formula & space group & system & functional & remark & result & lab value \\
\hline
alpha-MnTe & P6$_{3}$/mmc, hexagonal & - & DFT (r2SCAN) & - & computed direct band gap 1.34 eV & smallest direct gap = 1.3 eV (NiAs type, approximate) \\
TiRhAs & Pnma, orthorhombic & - & DFT (r2SCAN) & - & volume per atom 14.9 Å³/atom & volume = 14.88 Å³/atom (diffraction) \\
NbMnSi & P$\bar{6}$2m, hexagonal & - & DFT (r2SCAN) & - & incompressibility 158 GPa & - \\
KUO$_{3}$ & Pm$\bar{3}$m, cubic & (100) face & DFT (r2SCAN) & - & E$_{surf}$ 0.91 J/m^2 & - \\
SrCo2H6 & Pmma & - & DFT (r2SCAN) & - & calculated density 4.35 g/cm^3; formation energy with respect to competing phases 65 meV atom⁻¹; cohesive energy E$_{c}$ 3.06 eV/atom; N(E$_{F}$) 0.15 per eV per atom & - \\
BaNi$_{2}$(AsO$_{4}$)$_{2}$ & R$\bar{3}$, rhombohedral & - & the RPA on the spins' coupling (on r2SCAN+U's orbitals) & too small to rank the orders & RPA energy difference ΔE = E(AFM) − E(FM) -4 meV per magnetic atom & - \\
MgTi$_{5}$Ga$_{3}$ & P6$_{3}$/mcm, hexagonal & - & DFT (r2SCAN) & the magnetic order is undecided & largest atomic magnetic moment 0.32 μ_B; saturation magnetic polarisation J$_{s}$ 0.00 T; abs(P(E$_{F}$)) 0.00 %; energy advantage of parallel spin alignment over the best alternative arrangement -1 meV per magnetic atom & - \\
KLi$_{2}$As & Pmmn, orthorhombic & - & an optimally tuned hybrid with spin-orbit coupling & - & computed E$_{gap}$ 1.90 eV & - \\
C5A3 (Ca$_{5}$Al$_{6}$O$_{14}$) & - & (021) face & DFT (r2SCAN) & perhaps lowered by a distortion & E$_{surf}$ 1.36 J/m^2 & - \\
B2 NiAl & - & - & DFT (r2SCAN) & - & heat of formation -0.68 eV/atom & formation enthalpy = -120 kJ/mol (B2) \\
Y3VO6 & Cmc21 & - & hybrid DFT (HSE06) & the magnetic order is undecided & largest atomic magnetic moment 1.45 μ_B; saturation magnetic polarisation J$_{s}$ 0.17 T; energy advantage of parallel spin alignment over the best alternative arrangement 0.0 meV per magnetic atom & - \\
CeCrN2 & Pnma & - & PBEsol+DMFT at 600 K with no 4f levels on tetravalent Ce & - & equal-time local moment from DMFT 3.181 μ_B; DMFT local moment m$_{loc}$ on long timescales 2.88 μ_B & - \\
Zr8Bi & Cmcm & - & DFT (r2SCAN) & - & calculated density 7.38 g/cm^3; formation energy with respect to competing phases 90 meV atom⁻¹; cohesive energy E$_{c}$ 5.37 eV/atom; N(E$_{F}$) 1.00 per eV per atom & - \\
Cu4MnSe4 & C2/m & - & DFT (r2SCAN) & - & volume per atom 18.3 Å³/atom & - \\
Ti$_{5}$NbC$_{5}$ & C2/m, monoclinic & - & DFT (r2SCAN) & - & volume per atom 11.3 Å³/atom & - \\
rock salt BaO & Fm$\bar{3}$m, cubic & - & GW (G0W0@HSE06) & - & computed E$_{gap}$ 4.30 eV & band gap = 3.9 eV \\
VNiAs & Pnma, orthorhombic & - & DFT (r2SCAN) & - & total magnetic moment per atom 0.00 μB/atom & - \\
Ni$_{3}$FeS$_{4}$ & C2/m, monoclinic & - & DFT (r2SCAN) & - & total magnetic moment per atom 0.25 μB/atom & - \\
Dy5Pb3N & P63/mcm & (11-22) surface & r2SCAN+rVV10 & - & E$_{surf}$ 1.14 J/m^2 & - \\
La3CoCu & P-1 & (010) surface, no spin & DFT (r2SCAN) & - & E$_{surf}$ 0.76 J/m^2 & - \\
TiMn$_{2}$B$_{4}$ & Immm, orthorhombic & (110) face & DFT (r2SCAN) & - & vacuum work function 4.57 eV & - \\
O'3-NaNiO$_{2}$ & C2/m, monoclinic & - & hybrid DFT (HSE06) & - & computed direct band gap 2.66 eV; calculated density 4.82 g/cm^3; formation energy with respect to competing phases -35 meV atom⁻¹ & density = 4.72 g/cm³ (monoclinic low-temperature form) \\
MnPt$_{7}$ & Fm$\bar{3}$m, cubic & - & DFT (r2SCAN) & - & incompressibility 249 GPa & - \\
CaMg$_{5}$ & P$\bar{6}$2m, hexagonal & - & DFT (r2SCAN) & - & calculated density 1.76 g/cm^3; formation energy with respect to competing phases 44 meV atom⁻¹; cohesive energy E$_{c}$ 1.80 eV/atom; N(E$_{F}$) 0.49 per eV per atom & - \\